First-principles data

Crystal  Space group  Case  Functional  Electron effective mass m* [mₑ]  expt.
half-Heusler HfNiSi  -  -  PBE+SOC  0.64  -
tetragonal ordered AlAs0.5Sb0.5  P-4m2  -0.75% (001) biaxial strain  PBE  0.16  -
zinc oxide  -  +1.2% (0001) biaxial strain  WC  0.13  unstrained ZnO (P63mc): electron mass 0.24 mₑ
cubic ordered K1.75Na0.25O  P-43m  -  PBE  0.39  -